First-principles data

Al3As2Sb in I-4m2, Ge substituting for Al (next to 4 As), 1 in 15
functional: DFT-PBEsol
lattice parameter along the a axis: 4.147 angstrom
c-axis length: 17.54 angstrom
mean distance between the dopant and its 4 nearest neighbours: 2.560 angstrom
per-atom volume change ΔV/V$_0$: 0.776 %

monoclinic Nb$_2$W$_3$Mo$_2$ in C2/m, No. 12
functional: DFT (LDA)
lattice parameter along the a axis: 9.979 angstrom
b-axis lattice constant: 3.150 angstrom
c-axis length: 7.068 angstrom
mass density: 14.03 g/cm³
mean nearest-neighbour distance: 2.717 angstrom
lattice angle β of the conventional cell: 98.25 °

monoclinic Bi$_2$SbGaTe$_6$ in Cm, No. 8
functional: rev-vdW-DF2
lattice parameter along the a axis: 20.50 angstrom
b-axis lattice constant: 4.287 angstrom
c-axis length: 7.489 angstrom
mass density: 7.014 g/cm³
mean nearest-neighbour distance: 2.960 angstrom
lattice angle β of the conventional cell: 98.36 °

rhombohedral CaZrBi$_2$ in R-3m, No. 166
functional: DFT-PBE
lattice parameter along the a axis: 4.296 angstrom
c-axis length: 22.64 angstrom
mass density: 7.560 g/cm³
mean nearest-neighbour distance: 3.072 angstrom
smallest interatomic separation: 3.025 angstrom

TaNbCN in Pm, Bi substituting for Nb (site 3 of 3), 1 in 6
functional: DFT-PBEsol
lattice parameter along the a axis: 4.484 angstrom
b-axis lattice constant: 4.468 angstrom
c-axis length: 7.054 angstrom
mean distance between the dopant and its 6 nearest neighbours: 2.335 angstrom
per-atom volume change ΔV/V$_0$: 4.146 %

trigonal Ga$_4$TeSe$_2$S in P3m1, No. 156, germanium at the gallium position (GeGa) (site 3 of 4), 1 of 16 replaced
functional: PBE+D3(BJ)
lattice parameter along the a axis: 3.831 angstrom
c-axis length: 15.96 angstrom
mean distance between the dopant and its 4 nearest neighbours: 2.499 angstrom
per-atom volume change ΔV/V$_0$: -0.242 %

In2GaP3 in P3m1, Ge substituting for In (site 2 of 2), 1 in 8
functional: DFT-PBEsol
lattice parameter along the a axis: 4.050 angstrom
c-axis length: 9.867 angstrom
mean distance between the dopant and its 4 nearest neighbours: 2.391 angstrom
per-atom volume change ΔV/V$_0$: -0.845 %

TaBGe2 in P3m1
functional: DFT (r2SCAN)
lattice parameter along the a axis: 3.780 angstrom
c-axis length: 5.532 angstrom

monoclinic Sc$_3$InAlN$_5$ in Cm, No. 8
functional: DFT (r2SCAN)
lattice parameter along the a axis: 10.47 angstrom
b-axis lattice constant: 3.149 angstrom
c-axis length: 7.684 angstrom

Sr4Te3S in Pm-3m
functional: DFT (r2SCAN)
lattice parameter along the a axis: 6.567 angstrom

ferroelectric orthorhombic HfO$_2$
functional: DFT-PBEsol
lattice parameter along the a axis: 5.231 angstrom
b-axis lattice constant: 5.026 angstrom
c-axis length: 5.046 angstrom
mass density: 10.54 g/cm³
mean nearest-neighbour distance: 2.068 angstrom
smallest interatomic separation: 2.040 angstrom
expt.: HfO2 (phase not stated): density = 10.2 g/cm³

rhombohedral InGaO$_3$ in R-3, No. 148
functional: DFT-PBEsol
lattice parameter along the a axis: 5.233 angstrom
c-axis length: 14.07 angstrom

rhombohedral W$_3$Mo in R-3m, No. 166, +1% biaxial epitaxial strain on (0001), i.e. {111} referred to the cubic parent cell
functional: DFT-PBE
lattice parameter along the a axis: 9.084 angstrom
c-axis length: 2.727 angstrom

trigonal CaMg$_2$Sb$_2$ in P-3m1, No. 164
functional: DFT-PBEsol
lattice parameter along the a axis: 4.643 angstrom
c-axis length: 7.464 angstrom
mass density: 3.959 g/cm³
mean nearest-neighbour distance: 2.920 angstrom
smallest interatomic separation: 2.843 angstrom
expt.: a = 4.649, c = 7.561 Å (polycrystal, powder X-ray diffraction), density = 3.95 g/cm³ (Al2CaSi2 type, direct density measurement)

trigonal Mo$_2$SSe$_2$Te in P3m1, No. 156, antimony at the tellurium position (SbTe), 1 of 4 replaced
functional: PBE+D3(BJ)
lattice parameter along the a axis: 3.299 angstrom
c-axis length: 12.68 angstrom
mean distance between the dopant and its 3 nearest neighbours: 2.775 angstrom
per-atom volume change ΔV/V$_0$: -0.471 %

monoclinic Ge$_5$Si$_5$C$_2$ in Pm, No. 6, gallium at the germanium position (GaGe) (site 2 of 5), 1 of 20 replaced
functional: DFT-PBEsol
lattice parameter along the a axis: 6.406 angstrom
b-axis lattice constant: 3.616 angstrom
c-axis length: 9.219 angstrom
mean distance between the dopant and its 4 nearest neighbours: 2.331 angstrom
per-atom volume change ΔV/V$_0$: -0.131 %